First-principles data

vdW-DF3-opt2 run on Xe (xenon) (space group P6_3/mmc) finished: elastic constant C13 = 1.80 GPa, elastic constant C33 = 9.19 GPa, elastic constant C44 = 2.17 GPa, Poisson's ratio (Hill average) = 0.253
HSE06 run on ZnBr3 (space group C2), on the lattice of CdBr3 finished: calculated band gap = 3.56 eV
r2SCAN run on Mn3FeB3C (space group Pm), +1.6% biaxial strain in the (001) plane finished: density of states within about 0.2 eV of the Fermi level = 0.428 states/eV per atom, spin polarisation near the Fermi level = -4.54 %, largest spin moment on one atom = 2.503 μB
r2SCAN run on intermetallic Pd2Ga (space group C2/m) finished: volume = 14.7 Å³ per atom [measured: Pd2Ga (Pnma): volume = 14.54 Å³/atom (diffraction)]
PBEsol+D3(BJ) run on Sb2SeS2, two-dimensional structure, -1.5% biaxial strain in its plane finished: calculated smallest direct gap = 1.206 eV
HSE06 run on Mg3Cd4S2Se5 (space group R3m) finished: volume = 21.1 Å³ per atom
r2SCAN run on strontium zinc silicide Sr3Zn4Si2 (space group C2/m) finished: energy of formation = -0.40 eV per atom
HSE06 run on SrAs2Se3S (space group P1), P1 order with 36% unlike pairs finished: energy relative to the P1 order with 54% unlike pairs = 15.21 meV/atom